{"formula": "KNbO3", "sg": "C2/m", "xc": "DFT-LDA", "remark": "doubtful: it includes the strain energy of another functional's geometry", "energy relative to the R3m structure [meV/atom]": 121.8}
{"formula": "In2AlAsSb2", "sg": "P3m1", "case": "at 2 GPa", "xc": "B3PW91", "calculated band gap [eV]": 0.5}
{"formula": "Tl2SiF6", "sg": "#225", "xc": "DFT (PBEsol)", "lowest optical phonon at the zone centre (negative if imaginary) [cm⁻¹]": 42.19, "mean electronic relative permittivity": 2.665, "long-wavelength refractive index (mean over directions)": 1.633, "birefringence (extraordinary less ordinary index)": 0.000, "experiment": "refractive index = 1.546 (powder, at 589 nm, grain immersion in white light)"}
{"formula": "NiCu3", "sg": "Cmmm", "case": "at 1.5 GPa", "xc": "SCAN", "density of states within about 0.2 eV of the Fermi level [states/eV per atom]": 0.483, "mean Fermi velocity [10⁵ m/s]": 5.781}
{"formula": "intermetallic CoCu", "sg": "#65", "xc": "DFT (PBEsol)", "density of states within about 0.2 eV of the Fermi level [states/eV per atom]": 1.012, "mean Fermi velocity [10⁵ m/s]": 3.199, "spin polarisation near the Fermi level [%]": -66.46, "largest spin moment on one atom [μB]": 1.637}
{"formula": "Zr2HF", "sg": "#115", "xc": "MACE-MPA-0 (machine-learned potential)", "remark": "doubtful: it relaxed to a cell whose proportions differ from the given one's by over 8%", "volume [Å³/atom]": 15}
{"formula": "lithium indium oxide LiInO2", "sg": "#123", "case": "at 15 GPa", "xc": "vdW-DF2", "density of states within about 0.2 eV of the Fermi level [states/eV per atom]": 0.110}
{"formula": "CsAu3O2", "sg": "P-3m1", "case": "on the lattice of CsAg3O2", "xc": "DFT (PBEsol)", "hole mass (harmonic mean over directions) [m_e]": 0.458}
{"formula": "tin hafnium nitride SnHf5N8", "sg": "#166", "case": "-2% biaxial strain in the (0001) plane", "xc": "DFT (PBE)", "volume [Å³/atom]": 13}
{"formula": "CaMnAsBi", "sg": "#119", "case": "on the lattice of BaMnAsBi", "xc": "DFT (PBE)", "mean distance to the nearest neighbour [Å]": 2.984, "mean distance from the Ca site to its 12 nearest neighbours [Å]": 3.635}
{"formula": "YbPd2Pb2", "sg": "I4/mmm", "case": "at 4.5 GPa", "xc": "PW91", "remark": "doubtful: the average over energy may be far from the value at the Fermi level itself, and can even change the other way", "density of states within about 0.2 eV of the Fermi level [states/eV per atom]": 1.055}
{"formula": "strontium zirconium palladium arsenide SrZrPd2As2", "sg": "#160", "xc": "PET-OMat-S (machine-learned potential)", "lowest optical phonon at the zone centre (negative if imaginary) [cm⁻¹]": 43.79}
{"formula": "tungsten molybdenum nitride WMo2N3", "sg": "#194", "xc": "PET-MAD-S 1.6 (machine-learned potential)", "remark": "without LO-TO splitting", "highest zone-center phonon [cm-1]": 589}
{"formula": "ordered Mg0.5Zn0.25Hg0.25S0.25Te0.75", "sg": "#25", "case": "-1% biaxial strain in the (001) plane", "xc": "DFT (r2SCAN)", "electron effective mass [m_e]": 0.15}
{"formula": "intermetallic Pt3Ag", "sg": "#221", "xc": "DFT-LDA", "volume [Å³/atom]": 15, "experiment": "volume = 14.83 Å³/atom (diffraction)"}
{"formula": "ordered Rb0.5K0.5MgF3", "sg": "#225", "xc": "DFT (PBE)", "density [g/cm³]": 3.481, "mean distance to the nearest neighbour [Å]": 2.215, "lattice constant a [Å]": 8.183, "mean distance from the Mg site to its 6 nearest neighbours [Å]": 2.046}
{"formula": "ordered Sn0.25Si0.25Ge0.5", "sg": "#156", "xc": "MACE-MPA-0 (machine-learned potential)", "volume [Å³/atom]": 25}
{"formula": "B20 MnSi", "xc": "vdW-DF-cx", "density of states within about 0.2 eV of the Fermi level [states/eV per atom]": 0.675, "spin polarisation near the Fermi level [%]": -45.36, "largest spin moment on one atom [μB]": 0.994, "experiment": "ordered moment = 0.4 μB (cubic B20, for Mn, 0 K)"}
{"formula": "intermetallic ZrTaW2Mo4", "sg": "#166", "xc": "PET-OMat-S (machine-learned potential)", "lowest optical phonon at the zone centre (negative if imaginary) [cm⁻¹]": 121.3}
{"formula": "intermetallic LiNiAl2", "sg": "#225", "xc": "DFT (PBE)", "volume [Å³/atom]": 13}
{"formula": "c-BN", "case": "at 1.5 GPa", "xc": "optB88-vdW", "volume [Å³/atom]": 6, "experiment": "BN (F-43m) at ambient pressure: volume = 5.91 Å³/atom (diffraction)"}
{"formula": "titanium ruthenium silicide TiRuSi", "sg": "#62", "xc": "DFT (PBEsol)", "formation energy [eV/atom]": -0.8}
{"formula": "SiO2", "sg": "#33", "case": "+3% biaxial strain in the (001) plane", "xc": "DFT (PBE)", "lattice constant a [Å]": 5.287, "lattice constant b [Å]": 7.323, "lattice constant c [Å]": 5.072, "density [g/cm³]": 2.032, "mean distance to the nearest neighbour [Å]": 1.626, "shortest distance from Si to its first shell of neighbours [Å]": 1.625, "experiment": "unstrained SiO2 (phase not stated): density = 2.65 g/cm³ (crystalline)"}
{"formula": "rock-salt ScS", "sg": "Fm-3m", "case": "+1.5% biaxial strain in the (110) plane", "xc": "BLYP", "calculated band gap [eV]": 0.0, "experiment": "unstrained ScS (Fm-3m): band gap = 0 eV (metallic, no gap)"}